The (10-11) surface of Hf3TaAl2C2 (P3m1) was studied in r2SCAN+rVV10, where its specific surface energy equals 2.5 J/m².
PdSO3 (C2/m, #12) was studied in r2SCAN+rVV10, where its static relative permittivity ε_r screening a point charge equals 7.4.
Ho3RhO6 (R-3) was studied in HSE06 (remark: 4f levels left out), where its theoretical electronic band gap equals 3.9 eV.
CaRuO4 (Cmcm) was studied in r²SCAN, where its ΔE_f equals -1.7 eV per atom.
Within r²SCAN, the ZnIr2Si(331) surface (Fm-3m, #225) is found to have a specific surface energy of 1.4 J/m².
rock-salt BaTe was studied in r2SCAN+rVV10, where its rigidity modulus equals 19 GPa and its E equals 47 GPa.
In the lab, GeTe0.5Se0.5 (alloy, R3m) shows a bulk modulus of 43 GPa (synchrotron powder XRD in a diamond anvil cell). ordered GeTe0.5Se0.5 (Pmc21, #26) was studied in r2SCAN+D4, where its bulk modulus equals 24 GPa.
Within r2SCAN+rVV10, AlYSe3 (P21/c, #14) is found to have a rigidity modulus of 22 GPa and an E of 56 GPa.
NbAgO3 (C2/m, #12) was studied in r²SCAN, where its ΔE_f equals -2.1 eV per atom.
Within the study of a defect (r2SCAN+rVV10, against HSE06's band edges), a Be_Si center in SiSeS (P21/c, #14) is found to have a defect formation energy at mid-gap under the most favorable growth conditions of 1.80 eV.
Within r2SCAN, against HSE06's band edges, a Ni_Al center in Al2GeTe (I-42d, #122) is found to have a defect donor level below the conduction band edge of 1.45 eV, an energy of the defect's acceptor level (E_VBM = 0) of 0.72 eV and a distance of the deepest charge transition level from the closer band edge of 0.72 eV.
Within r²SCAN, Ag5Na (P6/mmm, #191) is found to have a total magnetic moment per atom of 0.0 μ_B/atom.
Within r²SCAN, CaSbO3 (P21, #4) (spin-unpolarized) is found to have a mass density of 5.22 g/cm3 and a cohesive energy of the solid of 4.85 eV per atom.
Within r²SCAN, the Zn3Ni4Si(110) surface (Im-3m, #229) (remark: on the NiZn side of (110), next to Ni) is found to have a r2SCAN activation energy for dissociation of adsorbed H2 of 0.02 eV and a r2SCAN final-state (FS) energy of H2 split into neighbouring adsorbates of -1.00 eV.
Interstitial N in ScMg2Cu (I4/mmm) was studied in r²SCAN, where its binding energy E_b of one inserted N atom equals 2.69 eV, its ΔV on adding one N atom equals -5.4 Å^3 and its change in total magnetic moment of the cell on adding one N atom equals 0.00 Bohr magnetons.
Within r2SCAN+rVV10, BaGa2Se4 (Cccm) is found to have a mean atomic volume of 29 Å³ per atom.
In experiments on Ti2Y2O7 (Fd-3m), the density is 5030 kg/m³, or 5.03 g/cm³. Within PBEsol, pyrochlore Ti2Y2O7 is found to have a mass density of 5.05 g/cm3 and an energy above the convex hull of competing phases of 17 meV atom⁻¹.
Within r²SCAN, PbSi7N10 (Pc, #7) is found to have a rigidity modulus of 105 GPa and an E of 261 GPa.
Within a search for hops corrected in HSE06 (with a learned potential, which alone relaxed some or all structures), wolframite TaInO4 (P2/c, #13) is found to have a HSE06-calculated migration energy E_m for 3D diffusion of H_i of 0.915 eV.
big-cube Cu2Zr4O was studied in r2SCAN+rVV10, where its bulk modulus equals 148 GPa.
the Ga2Fe5Mn5(31-2) surface (Cm, #8) was studied in r²SCAN, where its specific surface energy equals 1.8 J/m².
β′-MoO3 (P21/c, #14) was studied in r2SCAN+U, where its total magnetic moment per atom equals 0.0 μ_B/atom.
Within HSE06, AgLiI2 (I-42d, #122) is found to have a theoretical electronic band gap of 3.7 eV.
Within the study of a defect (r2SCAN+rVV10, against HSE06's band edges), an O_Te center in Be4CdTe5 (I-4m2, #119) is found to have a defect formation energy at mid-gap under the most favorable growth conditions of 2.24 eV and a defect formation energy at mid-gap on the lowest-energy site under the most favorable growth conditions of 2.24 eV.